We ran PBE on the (11-20) surface of Al2AsP (P3m1) (7.9 Å film) and found that its computed lowest direct bandgap is 1.828 eV.

When PbCdSSe(10-10) surface (P63mc) (10.7 Å thin film) is calculated with PBE, the computed lowest direct bandgap is 1.515 eV.

When a sheet of Sb4Se3Te3 (P2/m) (2 layers) is calculated with HSE03, the computed lowest direct bandgap is 0.478 eV.

When HgZnSeTe(11-20) surface (P3m1) (4.3 Å thin film) is calculated with PBE+D3, the computed lowest direct bandgap is 2.363 eV.

We ran PBE+D3(BJ) on Ga2Al3As4Sb(11-20) surface (R3m) (4.1 Å thin film) and found that its computed lowest direct bandgap is 1.848 eV.

We ran HSEsol on sodium lanthanum oxide(110) surface (I41/amd) (5.1 Å thin film) and found that its computed lowest direct bandgap is 2.313 eV.

When the (11-20) surface of Ba2OS (R-3m) (6.2 Å film) is calculated with GLLB-SC, the computed lowest direct bandgap is 4.822 eV.

We ran LDA on Bi3SbSeTe5 (Cm) (remark: doubtful: the gap is so narrow that the bands may be crossed or inverted) and found that its computed lowest direct bandgap is 0.091 eV.

When a 2D sheet of ordered InSe0.5S0.5 (P3m1) (2-layer) is calculated with HSE06@PBE, the computed lowest direct bandgap is 1.888 eV.

When the (110) surface of zinc-blende InP (F-43m) (22.8 Å film) is calculated with r2SCAN, the computed lowest direct bandgap is 1.259 eV. When bulk InP (sphalerite, F-43m) is measured, the band gap is 1.35 eV (at Γ).

We ran HSE06@PBE on a 2D sheet of BiSbI6 (R3) (1 ML) and found that its computed lowest direct bandgap is 3.083 eV.

When chalcopyrite zinc tin arsenide(110) surface (8.3 Å thin film) is calculated with HSE06, the computed lowest direct bandgap is 1.459 eV. When bulk ZnSnAs2 (I-42d) is measured, the band gap is 0.7 eV (polycrystal, thermal gap from Arrhenius slope of high-temperature conductivity).

We ran LDA on the (100) surface of SiO2 (Pna21) (5.1 Å film) and found that its computed lowest direct bandgap is 5.512 eV. When bulk SiO2 (P42/mnm) is measured, the optical gap is 8.75 eV (single crystal, 290 K, optical absorption threshold).

We ran PBEsol on LiBeBO3(010) surface (P-1) (7.9 Å thin film) and found that its computed lowest direct bandgap is 4.699 eV.

When CuTe2Cl (P21/c) is calculated with GLLB-SC, the computed lowest direct bandgap is 1.433 eV.

We ran HSE06@PBE on a 2D sheet of Hf2ZrS6 (C2/m) (1 ML) and found that its computed lowest direct bandgap is 2.276 eV.

We ran HSE06@PBE on hafnium dioxide(100) surface (P42/nmc) (12.6 Å thin film) and found that its computed lowest direct bandgap is 5.275 eV. Experiment gives bulk HfO2 (phase not stated) a smallest direct gap of 5.9 eV.

We ran rev-vdW-DF2 on a 2D sheet of W2SSe2Te (Cm) (1 ML) and found that its computed lowest direct bandgap is 1.466 eV.

We ran PBE on zinc metaphosphate(001) surface (C2/c) (7.1 Å thin film) and found that its computed lowest direct bandgap is 1.986 eV.

We ran HSE06@PBE on thortveitite-type indium germanate(110) surface (C2/m) (5.3 Å thin film) and found that its computed lowest direct bandgap is 3.295 eV. In the lab, bulk In2Ge2O7 (C2/m) shows a band gap of 4.43 eV.

When rock-salt lead(II) selenide (Fm-3m) is calculated with PBEsol (remark: doubtful: the gap is so narrow that the bands may be crossed or inverted), the computed lowest direct bandgap is 0.043 eV. Experiment gives it a smallest direct gap of 0.29 eV (rocksalt, 300 K).

We ran PBE0@PBE on HInO2(100) surface (Pmn21) (8.3 Å thin film) and found that its computed lowest direct bandgap is 3.848 eV. Experiment gives HInO2 (Pmn21) an optical gap of 3.7 eV (at an unstated temperature, by diffuse reflectance, on a powder).

When CaFCl (P63/mmc) is calculated with HSE06@PBE, the computed lowest direct bandgap is 7.162 eV.

We ran HSE06 on SnSi2Ge3 (Imm2) and found that its computed lowest direct bandgap is 1.147 eV.